Formula	Space group	System	Method	Theoretical smallest direct gap [eV]	observed
Zr2HfO6	C2	-	B3LYP	6.380	-
GeZrTi2O8	Imm2	-	PBEsol	1.397	-
Cs2NaScI6	Fm-3m	-	LDA	2.155	optical gap = 3.1 eV (powder, diffuse reflectance)
magnesium oxide (MgO)	P6_3/mmc	-	GLLB-SC	6.584	MgO (rock-salt, Fm-3m): band gap = 8.0 eV (approximate value)
InBiSb4Te9	-	free-standing 2D crystal, +1.6% biaxial strain in its plane	PBEsol	0.764	-
HfSnO4	R-3m	at 10 GPa	HSE06@PBE	4.677	-
rocksalt lead telluride	Fm-3m	-1% biaxial strain in the (001) plane	PBE0@PBE	1.524	unstrained PbTe (rocksalt, Fm-3m): smallest direct gap = 0.32 eV (300 K)
β-lithium orthovanadate	-	at 6 GPa	PBEsol	4.083	Li3VO4 (Pmn21) at ambient pressure: optical gap = 3.87 eV (single crystal, UV-visible transmission edge)
RbCs2I3	I4/mmm	-1.5% uniaxial strain along [001]	HSE06@PBE	4.867	-
zincblende cadmium selenide	-	-	r2SCAN	1.024	band gap = 1.7 eV (sphalerite, 300 K, direct)
SiGeO4	Cmmm	-	LDA	2.626	-
4H-SiC	P63mc	started as P63mc (form 1)	HSE03	4.189	SiC (3C, F-43m): smallest direct gap = 6.0 eV (298 K)
PbCdSSe	R3m	-	PBE	1.545	-
Sn2Ge5Si5	P3m1	-	HSE06	0.469	-
HfSiO4	P-421m	at 5 GPa	WC	3.069	-
rocksalt sodium bromide	Fm-3m	-	GW (G₀W₀@PBE)	6.799	band gap = 7.5 eV (NaCl structure)